chalcopyrite ZnGeP2 (space group I-42d), +2.4% biaxial strain in the (001) plane
functional: PBEsol
volume: 20 Å³/atom
experiment: unstrained ZnGeP2 (I-42d): volume = 20.05 Å³/atom (diffraction)

In6Rh (space group P4/mmm)
functional: BEEF-vdW
volume: 26 Å³/atom